## Cd2Ta2O7 (Fd-3m, no. 227)
r2SCAN results
volume: 12.8 Å³ per atom
experiment: volume = 12.71 Å³/atom (diffraction)

## SrCu2In5 (C2/m, no. 12)
MACE-MPA-0 (machine-learned potential) results
volume: 23.7 Å³ per atom

## Nb7Mn6 (R-3m, no. 166)
r2SCAN results
volume: 15.4 Å³ per atom

## Mg4Ag5AuInHg (P2/m, no. 10)
r2SCAN results
volume: 18.4 Å³ per atom